Simulation summary

Formula & Symmetry & experiment & Method & Result \\
\hline
LiCrVTe3 & P-31m & - & r2SCAN+rVV10 & density 6.05 g/cm³; energy above competing phases 24 meV/atom; cohesive energy 3.65 eV/atom; states at Fermi level 0.07 per eV per atom \\
Sb6O13 & C2 & - & r2SCAN+D3 & density 5.64 g/cm³; energy above competing phases 56 meV/atom \\
MnTaB$_{2}$ & Pmc2$_{1}$, orthorhombic & - & DFT-r2SCAN & density 10.64 g/cm³; energy above competing phases 82 meV/atom; cohesive energy 6.49 eV/atom; states at Fermi level 0.29 per eV per atom \\
Zn$_{3}$Ni$_{4}$Si & Im$\bar{3}$m, cubic & - & DFT-r2SCAN & density 8.39 g/cm³; cohesive energy 3.77 eV/atom; states at Fermi level 0.544 per eV per atom \\
beta-SrCN$_{2}$ & R$\bar{3}$m, rhombohedral & volume 17.12 Å³/atom (293 K, diffraction) & DFT-r2SCAN & volume 17.2 Å³ per atom \\
TeOBr2Cl2 & P1 & - & optB86b-vdW & magnetic moment 0.00 μB per atom \\
CaHgI3 & P-31m & - & DFT-HSE06 & calculated least direct gap 1.39 eV \\
YLuN$_{2}$ & R$\bar{3}$m, rhombohedral & - & HSEsol & formation energy -1.97 eV per atom \\
AuSrBaCl$_{2}$F$_{3}$ & Cmme, orthorhombic & - & DFT-HSE06 & calculated band gap 3.37 eV \\
Zn$_{4}$RbAs$_{3}$ & R$\bar{3}$m, rhombohedral & - & r2SCAN+rVV10 & density 5.36 g/cm³; energy above competing phases 23 meV/atom; cohesive energy 2.45 eV/atom \\
C2H5OCl & P21 & - & r2SCAN+D4 & magnetic moment 0.00 μB per atom \\
orthorhombic perovskite CrCaO$_{3}$ & - & - & r2SCAN+U & density 4.44 g/cm³ \\